NiO in R-3m, -1.5% uniaxial strain along [11-20] by GGA-PBEsol → volume 8.7 Å³ per atom [experiment: unstrained NiO (Fm-3m): volume 9.08 Å³/atom (diffraction)]
PbZn$_4$GeO$_8$ in F-43m by r2SCAN+rVV10 → volume 11.2 Å³ per atom